Simulation summary

When Zr incorporated on the Nb sublattice in NbO$_{5}$Ta (space group Pm) (1/4 substitution) is calculated with DFT-PBE, the substitution energy is 0.0 eV. We ran HSE06@PBE on the (11-20) surface of GaBP2 (space group P3m1) (7.0 Å film) and found that its EA is 3.9 eV. In experiments on GaAs (F-43m), the shear modulus is 46.6 GPa, the Young's modulus is 117 GPa, the C11 is 118.1 GPa (zincblende, single crystal, pure), the C12 is 53.8 GPa (zinc blende, 300 K), the C44 is 59.44 GPa (zincblende, single crystal, 298 K, adiabatic) and the Poisson's ratio is 0.29 (sphalerite). We ran PW91 on zinc-blende GaAs (space group F-43m) (remark: doubtful: the k-mesh, or the interpolation on it, may be too coarse) and found that its VRH shear modulus G is 39.05 GPa, its modulus of elasticity (Hill average) is 96.51 GPa, its elastic constant C$_{11}$ is 98.35 GPa, its elastic constant C$_{12}$ is 42.09 GPa, its elastic constant C$_{44}$ is 48.65 GPa and its Poisson's ratio (Voigt–Reuss–Hill average) is 0.236. When 2H-SSeW is calculated with PBE+D3(BJ), the mean atomic volume is 19 Å³ per atom. We ran DFT-r2SCAN on Ru incorporated on the Co sublattice in CoMoSi (space group F$\bar{4}$3m) (doped with 25% ruthenium) (remark: doubtful) and found that its DOS within ~0.4 eV of E$_{F}$ is 0.687 states/eV per atom and its spin polarization near the Fermi level is 43.11 %. We ran DFT-r2SCAN on Zn substituting for Cu (site 3 of 3) in AuCuSn2 (space group P3m1) (1 in 9) (remark: doubtful: it includes the strain energy of another functional's geometry) and found that its substitution energy is 0.1 eV. When Cu incorporated on the Cd sublattice (site 4 of 5) in Cd$_{5}$MgTe$_{6}$ (space group P3m1) (1/15 substitution) is calculated with r²SCAN+D4 (remark: doubtful), the total spin moment per cell is 0.355 μ_B and the largest on-site spin moment is 0.090 μ_B. We ran DFT (LDA) on In substituting for Al (site 1 of 4) in NaZrAl4 (space group Pm) (1 in 16) and found that its DOS within ~0.4 eV of E$_{F}$ is 0.473 states/eV per atom. When PdPtSi$_{2}$ (space group Pmc2$_{1}$) is calculated with MACE-MPA-0 (machine-learned potential) (remark: without LO-TO splitting), the highest optical phonon frequency at Γ is 348 cm-1. When Y2Hf2O7 (space group C2/m) is calculated with AM05, the E$_{form}$ is -3.6 eV/atom. We ran DFT-PBEsol on the (11$\bar{2}$0) face of CdPbSSe (space group R3m) (4.2 Å thick film) and found that its EA is 3.5 eV. We ran rev-vdW-DF2 on a (001) surface slab of Ba$_{2}$O$_{4}$Sn (thickness ≈ 13 Å, Pb substituted for the outermost Ba) and found that its EA is 3.0 eV. We ran DFT-r2SCAN on NY (space group P6$_{3}$/mmc) and found that its a-axis lattice constant is 4.019 Å and its unit-cell edge length c is 4.905 Å. When CoRuSi$_{2}$ (space group P4/mmm) is calculated with DFT-PBE, the elastic constant C$_{13}$ is 151.3 GPa, the elastic constant C$_{33}$ is 408.4 GPa and the elastic constant C$_{44}$ is 66.37 GPa. When the (001) surface of Ruddlesden-Popper Ba2PbO4 (space group I4/mmm) (6.7 Å film) is calculated with DFT-PBE, the surface energy σ is 0.5 J/m2. When a neutral Ca vacancy in Ca3Ag3PAs2 (space group P3) (27-atom cell) is calculated with optB86b-vdW, the calculated HOMO-LUMO gap is 0.000 eV.